| Compound | Space group | System | Theory | Remark | Result | expt. |
|---|---|---|---|---|---|---|
| 2H-WTe2 | - | +1.6% equibiaxial strain in (0001) | rev-vdW-DF2 | doubtful | E(ε) − E(0) 5.962 meV per atom | - |
| SnSSe | - | isolated sheet, constrained to the PtSSe lattice | GGA-PBEsol | doubtful | ionization energy 5.93 eV | - |
| MgCdSn2O6 | R3 | - | r²SCAN | - | harmonic mean of the directional hole effective masses 2.241 m_0 | - |
| AgO | P42/mmc | +0.8% biaxial strain in the (001) plane | GGA-PBEsol | - | cell length a 3.252 Å; lattice constant c 5.432 Å; density ρ 7.159 g/cm3; average distance from each atom to its closest neighbor 2.119 Å; shortest center-to-vertex distance in the O coordination polyhedron 2.119 Å; longest O–X distance (X = first-shell neighbor) 2.119 Å | unstrained AgO (P21/c): density 7.4 g/cm³ (pycnometer) |
| lead mercury sulfide (PbHgS2) | R-3m | under an applied pressure of 2 GPa | r²SCAN | - | atomic volume 23.0 Å3/atom | - |
| WSTe | Pm | - | r2SCAN+D3(BJ) | - | atomic volume 22.3 Å3/atom | - |
| NbWS3Se | P3m1 | +2.4% equibiaxial strain in (0001) | LAK | doubtful: the average over energy may be far from the value at the Fermi level itself, and can even change the other way | N(E) within ~0.2 eV of EF 0.469 states/eV per atom | - |
| ordered Na0.5Li0.5Pd3 | C2/m | -2% equibiaxial strain in (001) | PET-OMat-S (machine-learned potential) | - | atomic volume 15.2 Å3/atom | - |
| barium titanium manganese oxide (Ba2TiMnO6) | Fm-3m | - | PBE+U | not the ground state; doubtful | effective mass of electrons 0.39 m_0 | - |
| Ni4B3 | Pnma | -3% biaxial strain in the (001) plane, other dimensions held | PET-MAD-S 1.6 (machine-learned potential) | - | E(ε) − E(0) 27.91 meV per atom; mean in-plane stress (negative in compression) -19.80 GPa | - |
| CuPt-ordered Ga2AsSb | R3m | - | GGA-PBE | - | atomic volume 26.7 Å3/atom | - |
| Sr2ZrTiO6 | Amm2 | - | GGA-PBE | doubtful: it includes the strain energy of another functional's geometry | ΔEf -3.19 eV/atom | - |
| Ag2CuSn intermetallic | P3m1 | under an applied pressure of 5 GPa | r2SCAN+rVV10 | doubtful | Fermi velocity averaged over the Fermi surface 9.642 10⁵ m/s | - |
| Mo6PtAl intermetallic | P-4m2 | - | EAM (force field) | - | atomic volume 16.2 Å3/atom | - |
| ordered Ga0.5Al0.5N | P3m1 | - | LDA | - | bulk elastic modulus 202 GPa | - |
| lead hafnium niobium oxide (Pb2HfNbO6) | P4/mmm | - | GGA-PBE | - | atomic volume 14.0 Å3/atom | - |
| indium aluminum nitride (In2AlN3) | P3m1 | - | PBE+D3 | - | calculated Eg 0.24 eV | - |
| cobalt vanadium oxide (CoV2O6) | C2/m | - | GGA-PBEsol | - | cell length a 9.827 Å; cell parameter along the b axis 3.254 Å; lattice constant c 6.971 Å; density ρ 3.825 g/cm3; average distance from each atom to its closest neighbor 1.726 Å; angle β between the conventional lattice vectors a and c 90.12 degrees | a = 9.254, b = 3.505, c = 6.621 Å (295 K, powder XRD, on the paper's own axes) |
| ordered Ba0.5Sr0.5F2 | Pmn2_1 | - | PET-OMat-S (machine-learned potential) | - | atomic volume 17.3 Å3/atom | - |
| VOCl | - | sheet, +2% biaxial strain in its plane | HSE | doubtful: this k-mesh is coarse for a metal | ionization energy 7.30 eV | - |
| lithium tantalum niobium oxide (Li2TaNbO6) | R-3 | +1.5% equibiaxial strain in (0001) | GGA-PBE | - | lowest optical phonon frequency at Γ (imaginary shown as negative) -128.2 cm⁻¹ | - |
| yttrium chromium germanide (YCrGe2) | Cmcm | - | GGA-PBE | doubtful: it includes the strain energy of another functional's geometry | ΔEf -0.29 eV/atom | - |
| potassium copper mercury iodide (KCuHgI4) | P222 | - | GGA-PBE | - | lowest optical phonon frequency at Γ (imaginary shown as negative) 25.71 cm⁻¹ | - |
| indium gallium aluminum selenide (InGaAl2Se6) | Cm | - | HSE06@PBE | - | calculated smallest direct gap 2.197 eV | - |